Calculations on the (30$\bar{3}$4) surface of hexagonal Th$_{5}$Pb$_{4}$ (P6$_{3}$/mcm) with r2SCAN meta-GGA yield a surface energy σ of 1.12 J/m².
With DD-RSH-CAM with spin-orbit coupling, we obtain for Zn2VN3 (Cmc21) a theoretical energy by which the lowest direct gap exceeds the band gap with the DD-RSH-CAM functional of 0.17 eV.
With r2SCAN meta-GGA, we obtain for the (11-22) surface of Cu10Sn3 (P63/m) a surface energy σ of 1.18 J/m².
With DFT-LDA, we obtain for orthorhombic Zr$_{3}$ZnN (Cmcm) a V/N of 16.2 Å³ per atom.
With r2SCAN meta-GGA, we obtain for TiGaAl2 (I4/mmm) a shear modulus of 93 GPa and a Young's modulus of elasticity of 219 GPa.
Calculations on a magnesium interstitial defect (Mg$_{i}$) in 10H-silicon carbide (P3m1) with r2SCAN, against HSE06's band edges yield a donor CTL below the CB minimum of 0.15 eV and a depth ΔE of the deepest defect level from the closer of E$_{c}$ and E$_{v}$ of 0.31 eV.
Calculations on alpha-La$_{2}$WO$_{6}$ with r2SCAN meta-GGA yield a shear modulus of 49 GPa and a Young's modulus of elasticity of 131 GPa.
Measurements on MnFe2O4 (Fd-3m) find an ordered moment of 4.6 μB (spinel, powder, for Mn, 4.2 K, mean over tetrahedral A site, about 81% Mn, rest Fe, neutron diffraction) and a saturation magnetisation of 0.515 T (spinel, 290 K). Calculations on spinel manganese ferrite (Fd$\bar{3}$m) with HSE06 hybrid DFT yield a maximum magnetic moment on an individual atom of 4.03 μB, a magnetization of 0.76 T and an energy advantage of parallel spin alignment over the best alternative arrangement of -163 meV per magnetic atom.
Calculations on rhombohedral Sb$_{8}$Te$_{3}$ (R$\bar{3}$m) with r2SCAN meta-GGA yield a bulk modulus K of 27 GPa.
Calculations on orthorhombic Sr$_{2}$ThO$_{4}$ (Pbam) with r2SCAN meta-GGA yield a V/N of 17.1 Å³ per atom.
With HSE06 hybrid DFT, we obtain for tetragonal K$_{2}$HgO$_{2}$ (I4/mmm) a theoretical smallest direct gap of 3.71 eV and a theoretical band gap with SOC of 3.35 eV.
Calculations on CaPt2In3 (C2/m) with r2SCAN meta-GGA yield a net magnetization of 0.00 μB per atom.
Calculations on the (221) surface of ScPd6Ga (Cmmm) with r2SCAN meta-GGA yield a H adsorption energy (r2SCAN) of -0.75 eV, an O adsorption energy (r2SCAN) of -0.04 eV and a difference in adsorption energies (H minus O) at the r²SCAN level of -0.71 eV.
As measured, CdTe (phase not stated) has a band gap of 1.44 eV (298 K, one of two phases listed, phase not identified). With HSE06+D3, we obtain for cinnabar-type cadmium telluride a theoretical band gap of 1.06 eV.
Experiment gives NbO2 (I41/a) a volume of 11.71 Å³/atom (diffraction). Calculations on rutile niobium dioxide (non-spin-polarized) with r2SCAN meta-GGA yield a V/N of 11.8 Å³ per atom.
With r2SCAN meta-GGA, we obtain for orthorhombic Ag$_{2}$SnTe$_{2}$S (Cmc2$_{1}$) a density of 5.70 g/cm³, a signed distance to the hull of all other phases (positive above) of 41 meV atom⁻¹ and an E$_{coh}$ of 2.94 eV/atom.